PBE run on AlGaO3 (aluminum gallium oxide) in Cm finished: theoretical smallest direct gap = 3.106 eV [experiment: AlGaO3 (alloy, R-3c): band gap 6.45 eV (film, XPS energy-loss onset)]
HSEsol run on Ag2SeBr6 in Fm-3m finished: theoretical smallest direct gap = 2.140 eV
PBE run on SrBa3O2Cl4 in Cm finished: theoretical smallest direct gap = 3.581 eV
HSE06@PBE run on Zr3Ge3N8 in C2 finished: theoretical smallest direct gap = 2.891 eV
HSE06@PBE run on Al2SnSiO6 in R3, cell parameters taken from SnAl2GeO6 finished: theoretical smallest direct gap = 3.333 eV
PBEsol run on tetragonal potassium metaniobate, +2.4% uniaxial strain parallel to [100] finished: theoretical smallest direct gap = 2.280 eV
r2SCAN+D3(BJ)-ATM run on rock-salt ZnO in Fm-3m, +1% biaxial strain in the (001) plane, other dimensions held finished: theoretical smallest direct gap = 2.875 eV [experiment: unstrained ZnO (P63mc): band gap 3.2 eV (bulk)]
PBEsol run on Cd4SeTe3 in P3m1, -2% biaxial strain in the (0001) plane finished: theoretical smallest direct gap = 0.253 eV